[PBE0] tetragonal NbScCa₂O₆ in P4/mmm, same cell size and shape as Pb₂ScNbO₆: calculated min. direct gap = 3.495 eV
[GW (G0W0 from PBE)] 2H-aluminum phosphide: calculated min. direct gap = 3.305 eV; vs measured: AlP (F-43m): smallest direct gap 3.62 eV (experimental value from Madelung's handbook)
[DFT (r2SCAN)] rhombohedral TiSiC₂ in R3m, under uniaxial strain of +3.6% in the [0001] direction: calculated min. direct gap = 1.537 eV
[DFT-PBEsol] orthorhombic Hf₂BiKO₆ in Pmm2: calculated min. direct gap = 3.400 eV